DFT results

WC run on trigonal WMoC (No. 156), uniaxial strain ∥ [1-100]: -3% finished: DOS within ~0.2 eV of EF = 0.486 states/eV per atom, average electron speed at the Fermi level = 6.481 10⁵ m/s, ΔE vs. the undeformed cell = 15.42 meV atom⁻¹, uniaxial tensile stress (negative in compression) = -12.66 GPa
PBE run on orthorhombic Cs2TeSe2 (No. 36), uniaxial strain ∥ [010]: +0.8% finished: conduction-band effective mass = 0.54 m0
PET-OMat-S (machine-learned potential) run on tetragonal TiVO4 (No. 119), uniaxial strain ∥ [001]: +2.4% finished: volume = 11.7 Å3/atom
r²SCAN run on tetragonal RbScTi2O6 (No. 121), at 10 gigapascals finished: volume = 10.8 Å3/atom
WC run on alarsite (AlAsO4), +3% (0001) biaxial strain finished: calculated energy band gap = 3.53 eV
PBEsol run on monoclinic K2MgHfO4 (No. 12), uniaxial strain ∥ [001]: -2% finished: volume = 13.2 Å3/atom
non-SCC DFTB (tight binding) run on alpha-quartz SiO2 (No. 154) finished: volume = 12.3 Å3/atom [measured: volume = 13.03 Å³/atom (diffraction)]
PBE run on cubic AlP, uniaxial strain ∥ [110]: +0.8% finished: relative permittivity εr (electronic contribution, averaged over directions) = 8.088, polarization-averaged long-wavelength refractive index = 2.844 [measured: unstrained AlP (F-43m): electronic permittivity = 7.56, refractive index = 3.03 (near band-gap wavelength)]
PET-OMat-S (machine-learned potential) run on trigonal BaMg2Bi2 (No. 164) (remark: without LO-TO splitting) finished: highest Γ-point phonon frequency = 219 cm⁻¹
r²SCAN run on siderite (FeCO3) (R-3c), +2% biaxial strain in the (11-20) plane finished: net magnetization = 0.80 μ_B/atom
LDA run on La6ZnInC2 (P4/mmm) finished: DOS within ~0.2 eV of EF = 1.032 states/eV per atom
LDA (VWN) run on tetragonal CuO (No. 129) finished: DOS within ~0.2 eV of EF = 0.494 states/eV per atom, average electron speed at the Fermi level = 4.815 10⁵ m/s
PBEsol run on Sr2TiSnO6 (Pmm2) finished: distance from Sn to its farthest first-shell neighbor = 2.052 Å
r2SCAN+rVV10 run on trigonal WMo3S7Se (No. 156), -1% (0001) biaxial strain finished: volume = 18.1 Å3/atom
rVV10 run on monoclinic FePS3 (No. 12) finished: shortest Fe nearest-neighbour distance = 2.502 Å, distance from Fe to its farthest first-shell neighbor = 2.558 Å
PBE run on NiFe (C2/m), -1.6% uniaxial strain along [001] finished: volume = 11.3 Å3/atom [measured: unstrained NiFe (P4/mmm): volume = 11.49 Å³/atom (diffraction)]